Compound & Space group & System & Theory & Remark & Result & expt. \\
\hline
LaIr2Zn2B & No. 123 & Ba-on-La substitution (BaLa), 1 in 4 & BEEF-vdW & - & average DOS within approximately ±0.4 eV of the Fermi level 0.340 states/eV per atom & - \\
CeAu2Ge2 & No. 69 & - & r²SCAN & - & average DOS within approximately ±0.4 eV of the Fermi level 0.787 states/eV per atom; spin polarization near the Fermi level 63.85 %; maximum atom-resolved spin moment 1.052 μ_B & CeAu2Ge2 (ThCr2Si2-type tetragonal, I4/mmm): ordered moment 1.88 μB (powder, for Ce, 1.5 K, neutron diffraction) \\
Hf2Zr3C2N3 & No. 160 & - & r2SCAN+SOC & doubtful & average DOS within approximately ±0.4 eV of the Fermi level 0.211 states/eV per atom & - \\
HfTiSi & No. 62 & - & PBEsol & - & average DOS within approximately ±0.4 eV of the Fermi level 0.948 states/eV per atom; Hill shear modulus 74.12 GPa; E_VRH 190.8 GPa; VRH Poisson's ratio 0.287; longitudinal sound speed in the polycrystalline material 5.446 km s⁻¹; polycrystalline transverse sound velocity 2.975 km s⁻¹ & - \\
Mg3Y3PdGa2 & No. 157 & neutral Ga antisite on the Mg site (GaMg), 27-atom cell & rMS-RPBEl & - & average DOS within approximately ±0.4 eV of the Fermi level 0.620 states/eV per atom & - \\
Ba2MgAu3Zn4 & P-4m2 & - & HISS & - & average DOS within approximately ±0.4 eV of the Fermi level 0.442 states/eV per atom & - \\
NiSiP2 & No. 156 & Sn-on-Si substitution (SnSi), 25% Sn & LDA & - & average DOS within approximately ±0.4 eV of the Fermi level 0.362 states/eV per atom & - \\
Ti3VC3 & Cmcm & neutral Ti vacancy (site 2 of 2), 28-atom cell & r²SCAN & doubtful: the average over energy may be far from the value at the Fermi level itself, and can even change the other way & average DOS within approximately ±0.4 eV of the Fermi level 0.498 states/eV per atom & - \\
CaMgY2 & P4mm & neutral Y vacancy (next to 4 Ca and 8 Y), 32-atom cell & HISS & - & average DOS within approximately ±0.4 eV of the Fermi level 1.038 states/eV per atom & - \\
La2Ni4GaSi3 & P-4m2 & neutral Ni vacancy (site 3 of 3), 30-atom cell & HSE12s & - & average DOS within approximately ±0.4 eV of the Fermi level 0.513 states/eV per atom & - \\
TaSi2 & No. 151 & Sb-on-Ta substitution (SbTa), 1 in 9 & LDA & - & average DOS within approximately ±0.4 eV of the Fermi level 0.313 states/eV per atom & - \\
Hf2Si & No. 140 & Lu-on-Hf substitution (LuHf), 1 in 16 & SG4 & - & average DOS within approximately ±0.4 eV of the Fermi level 0.540 states/eV per atom & - \\
Ag3Cu2Al3 & No. 156 & - & rMS-RPBEl & - & average DOS within approximately ±0.4 eV of the Fermi level 0.304 states/eV per atom & - \\
Y6GeTe3Se2 & C2/m & Cl substituting for Te (site 1 of 2), 1 in 9 & HSE06 & - & average DOS within approximately ±0.4 eV of the Fermi level 0.337 states/eV per atom & - \\
BaPdN & No. 131 & - & PBEsol & - & average DOS within approximately ±0.4 eV of the Fermi level 0.408 states/eV per atom & - \\
CuRhGe & No. 189 & Al-on-Ge substitution (AlGe) (next to 6 Cu and 3 Rh), 1 in 9 & r²SCAN & - & average DOS within approximately ±0.4 eV of the Fermi level 0.317 states/eV per atom & - \\
La2Zn4SnGe3 & No. 115 & neutral B in an interstitial position (B_i), 30-atom cell & optPBE-vdW & - & average DOS within approximately ±0.4 eV of the Fermi level 0.339 states/eV per atom & - \\
VNi5In & P4/mmm & - & PBEsol & - & average DOS within approximately ±0.4 eV of the Fermi level 0.723 states/eV per atom & - \\
Ag14InSn & No. 123 & neutral In antisite on the Ag site (InAg) (site 2 of 5), 32-atom cell & PBEsol & - & average DOS within approximately ±0.4 eV of the Fermi level 0.295 states/eV per atom & - \\
CrTiHfN3 & P3m1 & neutral Hf vacancy, 24-atom cell & LAK & not the ground state & average DOS within approximately ±0.4 eV of the Fermi level 0.335 states/eV per atom; spin polarization near the Fermi level 3.57 %; maximum atom-resolved spin moment 2.704 μ_B & - \\
Mn2CoO6 & - & Fe-on-Mn substitution (FeMn) in a sheet, 16.7% Fe & r²SCAN & not the ground state & average DOS within approximately ±0.4 eV of the Fermi level 0.179 states/eV per atom; spin polarization near the Fermi level -85.97 %; total magnetic moment per cell 20 μ_B; maximum atom-resolved spin moment 2.683 μ_B & - \\
Sc10FeRu & No. 2 & - & LDA & - & average DOS within approximately ±0.4 eV of the Fermi level 1.263 states/eV per atom & - \\
xifengite (Fe5Si3) & - & - & r²SCAN & - & average DOS within approximately ±0.4 eV of the Fermi level 0.683 states/eV per atom; spin polarization near the Fermi level -57.21 %; maximum atom-resolved spin moment 2.153 μ_B & ordered moment 1.05 μB (Mn5Si3 type, for Fe, one of two inequivalent Fe sites) \\
FeSi2 & No. 123 & Sc-on-Fe substitution (ScFe), 1 in 8 & LDA & - & average DOS within approximately ±0.4 eV of the Fermi level 0.569 states/eV per atom; spin polarization near the Fermi level 9.59 %; total magnetic moment per cell 2.188 μ_B; maximum atom-resolved spin moment 0.338 μ_B & - \\
Pt2Pd3 & I4/mmm & neutral Pt vacancy, 25-atom cell & HISS & - & average DOS within approximately ±0.4 eV of the Fermi level 1.050 states/eV per atom & - \\
Ta2MoAl8Ni & No. 156 & - & LAK & - & average DOS within approximately ±0.4 eV of the Fermi level 0.285 states/eV per atom & - \\
MgPt4Zn2Ge & No. 123 & Ni-on-Zn substitution (NiZn) (next to 4 Ge and 8 Pt), 25% Ni & r²SCAN & - & average DOS within approximately ±0.4 eV of the Fermi level 0.325 states/eV per atom; spin polarization near the Fermi level -22.22 %; total magnetic moment per cell 0.778 μ_B; maximum atom-resolved spin moment 0.647 μ_B & - \\
Sr3PtSn3 & No. 2 & Al-on-Sn substitution (AlSn) (next to 1 Pt and 1 Sn), 1 in 12 & HSE06 & - & average DOS within approximately ±0.4 eV of the Fermi level 0.356 states/eV per atom & - \\
Co3Al4 & R3m & Ni substituting for Co (site 3 of 3), 16.7% Ni & PBEsol & - & average DOS within approximately ±0.4 eV of the Fermi level 0.735 states/eV per atom; spin polarization near the Fermi level -34.14 %; total magnetic moment per cell 5.696 μ_B; maximum atom-resolved spin moment 1.394 μ_B & - \\
SrAg2GeSi & No. 107 & Al-on-Si substitution (AlSi), 1 in 5 & PBEsol & - & average DOS within approximately ±0.4 eV of the Fermi level 0.341 states/eV per atom & - \\
Hf4TaSe10 & No. 164 & - & HSE12s & - & average DOS within approximately ±0.4 eV of the Fermi level 0.186 states/eV per atom & - \\
YZrN2 & No. 166 & Ti-on-Zr substitution (TiZr), 1 in 7 & r²SCAN & - & average DOS within approximately ±0.4 eV of the Fermi level 0.241 states/eV per atom & - \\